Formula, Symmetry, Case, Theory, Remark, Calculated band gap [eV], measured
β-SiZr, Cmcm, "(001) face, film 17.0 angstroms in thickness", PBE, -, 0.00, "bulk SiZr (phase not stated): band gap = 0 eV (metallic, no gap)"
wurtzite ZnTe, P63mc, -, HSE06@PBE, -, 1.99, "ZnTe (P63mc): band gap = 2.3 eV (nanostructure, micro-photoluminescence of single nanowires at room temperature)"
GaSb, I-4m2, -, AM05, -, 0.00, "GaSb (phase not stated): band gap = 0.7 eV (direct, Γ15v-Γ1c transition)"
As2BaFe2, -, "thin (101)-oriented layer, approximately 8 Å thick, with P on the outermost As sites", PBE, doubtful, 0.00, -
D022 Pt3V, I4/mmm, "(100) face, film 3.8 angstroms in thickness", PBE, -, 0.00, -
SiTi, -, "thin (010)-oriented layer, around 13 Å in thickness", PW91, -, 0.00, -
HfO4Zr, Pc, "(010) face, film 5.0 angstroms in thickness", PBEsol, -, 3.41, -
HfZrP2Cl2, Pm, -, HSE06@PBE, -, 2.50, -
Nb2PtRu, P4/mmm, "(110) face, film 8.1 angstroms in thickness", PBEsol, -, 0.00, -
Al2Ga3InN6, P1, -, HSE06@PBE, -, 3.28, -
LiNaNb2O6, R3, -, HSE06, -, 4.59, -
zinc-blende GaP, F-43m, "(110) surface, 5.8 Å film", PBE, -, 0.55, "bulk GaP (zinc blende, F-43m): band gap = 2.26 eV (indirect)"
cubic CdSe, F-43m, "(110) face, film 11.0 angstroms in thickness", HSE06@PBE, -, 1.91, "bulk CdSe (sphalerite, F-43m): band gap = 1.7 eV (300 K, direct)"
ilmenite CdO3Sn, R-3, -, HSE06, -, 2.71, band gap = 3.07 eV (ilmenite)
Br4KSc, Cmmm, "(010) face, film 15.9 angstroms in thickness", HSE06, -, 3.61, -
Pb2SSe, P4/mmm, "(110) face, film 6.0 angstroms in thickness", PBE, -, 1.46, "bulk PbS0.5Se0.5 (alloy, Fm-3m): band gap = 0.33 eV (300 K)"
Cd3HgMg2Te6, C2, -, PBE+D3(BJ), -, 0.91, -
MoTe2, -, two-dimensional (2D) nanosheet, HSE06, -, 1.70, -
CuPt-ordered GaInSb2, -, -, r2SCAN, -, 0.00, "Ga0.5In0.5Sb (alloy, F-43m): band gap = 0.43 eV"
GeSi5W3, Fmm2, "(010) face, film 20.5 angstroms in thickness", optB88-vdW, -, 0.00, -
SeTe3W2, -, two-dimensional (2D) nanosheet, r2SCAN, doubtful: the gap is so narrow that the bands may be crossed or inverted, 0.12, -
Ge2N4Si, Pm, -, PBEsol+D3(BJ), -, 2.85, -
Cl2LiNa, P4/mmm, "(110) face, film 13.4 angstroms in thickness", PBEsol, -, 5.34, -
Ge3O8Si, P3m1, -, PBEsol, -, 2.81, -